First-principles data

Ca2IrNi3P4 in P-4m2 by DFT (PBEsol) → V/N 14.4 Å³/atom
YAuPd4 in F-43m by HISS → calculated energy gap 0.00 eV
IrAgZnGa in F-43m, fixed IrRhZnGa cell by DFT (PBEsol) → average nearest-neighbor distance ⟨dNN⟩ 2.590 Å, average Ag-site bond length (8 nearest neighbors) 2.590 Å
Si3H10Cl2N2O4 in P-1 by r2SCAN+D3(BJ) (remark: doubtful) → hole effective mass (harmonic mean over directions) 4.164 m_e
CuGeSiP3 in Cc by PET-MAD-S 1.6 (machine-learned potential) → ΔHf -0.20 eV/atom
MnNi5Ga6 in Immm by PET-OMat-S (machine-learned potential) (remark: not the ground state) → compression modulus 140 GPa
Hf2PtGe in P21/m by HISS → calculated energy gap 0.00 eV
SrCu2O3 in Cmmm, -3% [001] uniaxial strain by DFT (PBEsol) → V/N 12.8 Å³/atom
ordered MgS0.5Te0.5 in Pmc21 by vdW-DF3-opt2 → V/N 27.7 Å³/atom
Nb5Si3 in P63/mcm by PET-MAD-S 1.6 (machine-learned potential) → V/N 16.2 Å³/atom [expt.: Nb5Si3 (I4/mcm): volume 15.91 Å³/atom (diffraction)]
BaCa2CdSi2O8 in P-3m1, fixed BaCa2MgSi2O8 cell by HSE06+BSE → n(589 nm) with excitonic effects 1.903
PbZrSe3 in Pnma by PET-OMAD-S (machine-learned potential) → Voigt–Reuss–Hill shear modulus 14.21 GPa, E_VRH 36.24 GPa, Voigt-Reuss-Hill Poisson ratio ν_VRH 0.275, aggregate compressional wave velocity VP 2.602 km s⁻¹, transverse acoustic velocity vT in polycrystalline form 1.450 km s⁻¹, Debye temperature ΘD from the average sound velocity 161.6 K
TiPdGe in Pnma, ε_biax = -1.5% in the (100) plane by r2SCAN meta-GGA → a 6.500 Å, lattice parameter b 3.787 Å, c 7.441 Å, density 8.228 g cm⁻³, average nearest-neighbor distance ⟨dNN⟩ 2.503 Å, distance from germanium to the closest atom in its first coordination shell 2.430 Å [expt.: TiPdGe (Pnma): a = 6.371, b = 3.857, c = 7.537 Å (X-ray diffraction, on the paper's own axes)]
Pd4Si in P4/nmm by MACE-MPA-0 (machine-learned potential) → ΔHf -0.46 eV/atom
silver aluminum sulfide (AgAlS2) in P42/m by r2SCAN meta-GGA → compression modulus 10 GPa
Ca2PdAu3Cd2 in P3m1, on the lattice of Ca2PdAu3In2 by DFT (PBEsol) → elastic stiffness c33 106.0 GPa, elastic stiffness c44 25.52 GPa, Voigt-Reuss-Hill Poisson ratio ν_VRH 0.360, aggregate compressional wave velocity VP 3.328 km s⁻¹, transverse acoustic velocity vT in polycrystalline form 1.555 km s⁻¹, Debye temperature ΘD from the average sound velocity 188.3 K
niobium diarsenide (NbAs2) in C2/m, initialized in the C2 phase by PET-OMat-S (machine-learned potential) → compression modulus 110 GPa
WRe2S2Se2Te2 in P3m1 by rVV10 → V/N 22.0 Å³/atom
copper gallium telluride (CuGaTe2) in Pm, ε_biax = +1.6% in the (001) plane by HSE06+D3(BJ) → calculated minimum vertical band gap 0.871 eV [expt.: unstrained CuGaTe2 (chalcopyrite, I-42d): band gap 1.18 eV]
cadmium nitride (Cd3N2) in R-3c by DFT (PBEsol) → density of states within about 0.2 eV of the Fermi energy 0.119 states/eV per atom
Fe2Pt5Ni3 in C2/m by MVS → calculated energy gap 0.00 eV
AlSc2CSn in P4/mmm by r2SCAN meta-GGA → R(589 nm) 49.20 %, refractive index at a wavelength of 589 nm 3.290, k at 589 nm 2.739, refractive index at a wavelength of 193 nm 1.315, k at 193 nm 2.075
CdNi2Br6 in P-31m by SCAN → largest on-site spin moment 1.554 Bohr magnetons
Ru4CoAl3 in P4/mmm by DFT (PBEsol) (remark: not the ground state) → V/N 12.8 Å³/atom